DFT results

At the PET-OMAD-S (machine-learned potential) level, the (11-20) face of ZrWN2 (P-6m2) (7.3-Å-thick slab) shows a γ_surf of 1.06 J m⁻².
At the LDA level, a nanosheet of germanium carbide shows a valence band maximum below the vacuum level of 5.11 eV.
At the r2SCAN level, the (0001) face of alpha-quartz silica (9.1-Å-thick slab) shows a valence band maximum below the vacuum level of 8.70 eV. Experiment gives SiO2 (amorphous) an ionisation energy of 9.4 eV.
At the PBE+rVV10L level, the (110) face of IrCuAl2 (Cmme) (4.3-Å-thick slab) shows a D(E) averaged from about 0.2 eV below to about 0.2 eV above EF of 0.588 states/eV per atom.
According to PBE, boron on the carbon site (next to 4 Hf, 1 Nb and 1 Ta) in HfTaNbC3 (I4mm) (doped with 16.7% boron) has a D(E) averaged from about 0.4 eV below to about 0.4 eV above EF of 0.319 states/eV per atom.
At the GLLB-SC level, chalcopyrite AgGaSe2 (I-42d) shows a theoretical bandgap energy of 0.85 eV. In experiments on AgGaSe2 (I-42d), the band gap is 1.8 eV (powder, optical band gap).
At the HSE06@PBE level, the (100) face of tetragonal hafnia (14.4-Å-thick slab) shows a valence band maximum below the vacuum level of 7.09 eV.
According to PET-MAD-S 1.6 (machine-learned potential), Hf5ZrC2N4 (Cmmm) has a bulk modulus B0 of 219 GPa.
At the PBE level, a neutral Ag vacancy in Sr2AgAuP2 (P-6m2) (24-atom cell) shows a D(E) averaged from about 0.4 eV below to about 0.4 eV above EF of 0.136 states/eV per atom.
According to PBE+D3(BJ), a nanosheet of ordered Cd0.5Zn0.5Cl2 (C2/m) (N = 2 layers) has an electron affinity of 3.92 eV.
According to r2SCAN+rVV10, the (110) face of rock-salt scandium nitride (Fm-3m) (16.0-Å-thick slab) (remark: doubtful: it includes the strain energy of another functional's geometry) has a γ_surf of 3.20 J m⁻².
At the HSE06@PBE level, a (11-20) film of In2GaAs3 (about 11 Å thick ({110} on the underlying cubic axes)) shows a theoretical bandgap energy of 1.15 eV.
At the PBEsol level, a neutral gallium-on-sulfur antisite in a sheet of gallium(II) sulfide (36-atom host supercell) shows a geometric thickness (center to center of the outermost atoms) of 4.872 Å, a mean outward relaxation of the nearest neighbours around the defect of 0.282 Å and a greatest distance moved by any host atom of 0.743 Å.
According to PBE+D3(BJ), a neutral sulfur-on-molybdenum antisite (site 1 of 2) in TiMo2TaS8 (Pmm2) (24-atom supercell, elemental reference states) has a formation energy E_f of 4.04 eV.
According to LDA, magnesium cobalt sulfide (Fd-3m) has a formation energy per atom of -0.84 eV atom⁻¹.
According to PBEsol, the (010) face of CsCNO (Pnma) (9.6-Å-thick slab) has an electron affinity of 1.15 eV.